RbCl3 in P6222 by r2SCAN → atomic volume 31.6 Å³/atom
Tl<sub>5</sub>Tm<sub>2</sub>Bi<sub>3</sub>Te<sub>10</sub> in R-3m by r2SCAN+rVV10 → atomic volume 34.2 Å³/atom
BaSr<sub>3</sub>MnO<sub>5</sub> in Pmmn by r2SCAN+U → atomic volume 17.0 Å³/atom
Mn<sub>2</sub>FeNbO<sub>6</sub> in R3 by r2SCAN → atomic volume 11.1 Å³/atom
HfI<sub>3</sub> in C2/m by HSE06 → atomic volume 41.6 Å³/atom
ZrPt<sub>2</sub>Zn in Fm-3m by r2SCAN → atomic volume 16.6 Å³/atom
Fe<sub>2</sub>NiPd<sub>2</sub>Pt<sub>3</sub> in Pmm2 by r2SCAN → atomic volume 14.0 Å³/atom
Mg<sub>2</sub>ZnN<sub>2</sub> in P2<sub>1</sub>/m by r2SCANh → atomic volume 11.2 Å³/atom
KCrI<sub>3</sub> in Pnma by PBE → atomic volume 36.0 Å³/atom
Hg3Te2I2 in R32 by rev-vdW-DF2 → atomic volume 36.9 Å³/atom [measured: Hg3Te2I2 (C2/c): volume = 34.77 Å³/atom (diffraction)]
full-Heusler Ru<sub>2</sub>NbSn by PBEsol → atomic volume 15.8 Å³/atom
CrNiRh in Cmcm by r2SCAN → atomic volume 12.5 Å³/atom
BaCdAs in Cmc2<sub>1</sub> by r2SCAN → atomic volume 30.0 Å³/atom
KHg<sub>2</sub>TlAs<sub>2</sub> in P2<sub>1</sub>/m by r2SCAN+rVV10 → atomic volume 25.5 Å³/atom
LiBC4N4 in P-43m by HSE06 → atomic volume 16.6 Å³/atom
La8(CN2)11I2 in C2/m by r2SCAN+rVV10 → atomic volume 15.7 Å³/atom
(H<sub>3</sub>O)Sr(HSO<sub>4</sub>)(SO<sub>4</sub>) in P-1 by r2SCAN+rVV10 → atomic volume 10.8 Å³/atom
CrVN2 in P63/mmc by r2SCAN → atomic volume 8.7 Å³/atom
Mn<sub>2</sub>VMoO<sub>6</sub> in P1 by r2SCAN+U → atomic volume 10.9 Å³/atom
Cs<sub>2</sub>TlF<sub>5</sub> in P4/mmm by r2SCAN → atomic volume 24.4 Å³/atom
Li<sub>4</sub>LaAl<sub>8</sub> in I4/mmm by PBE → atomic volume 17.4 Å³/atom
MgAl<sub>2</sub> in Fd-3m by r2SCAN → atomic volume 18.3 Å³/atom
NiFe<sub>2</sub>O<sub>4</sub> in P-1 by r2SCAN+U → atomic volume 10.4 Å³/atom
Sr<sub>3</sub>Tm<sub>2</sub>O<sub>6</sub> in R-3c by HSE06 → atomic volume 15.5 Å³/atom